First-principles data

- TiAuAl$_2$ (212) surface in P4/mmm: DFT (r2SCAN) surface energy σ 1.78 J m⁻²
- fluorite-type CoSi$_2$ in Fm$\bar{3}$m, dilute limit of Pb doping: DFT (r2SCAN) E$_{sol}$(Pb) 3.16 eV, Pb dissolution enthalpy under solute-saturated conditions 3.16 eV, Pb solute misfit volume ΔV 13.9 Å3, binding energy of the lead–vacancy complex 1.19 eV
- Tl$_2$SnSe$_4$ in Ama2: DFT (r2SCAN) volumetric mass density 6.05 g/cm^3, E$_{hull}$ (compound itself excluded from the hull) 35 meV per atom, cohesive energy 2.88 eV per atom
- RbBePO$_4$ (011) surface in Pna2$_1$: DFT (r2SCAN) surface energy σ 0.65 J m⁻²
- Zr$_3$InN in Cmcm, O$_{i}$: DFT (r2SCAN) O binding energy (one added atom) 4.42 eV, V(host + one O atom) − V(host) 5.4 Å3, ΔM$_{tot}$ of the cell on adding one O atom 0.00 μ_B
- Ta$_3$Fe$_3$AlSi$_5$ in Immm, neutral V$_{Ta}$, Ta-rich chemical potentials: DFT (r2SCAN) energy of formation 2.57 eV
- YInO$_3$ in P6$_3$cm: hybrid DFT (HSE06) calculated direct gap E$_g$^dir 3.90 eV, calculated electronic band gap E$_g$ with SOC included 3.60 eV; vs lab value: band gap 3.8 eV (powder, diffuse reflectance edge)
- GaHf$_6$N$_4$ in Cmcm: DFT (r2SCAN) surface energy γ of the lowest-energy face in its most stable termination at the nitrogen-rich limit 1.82 J m⁻², N-rich-limit work function ϕ of the energetically favoured termination of the easiest-to-form face 3.93 eV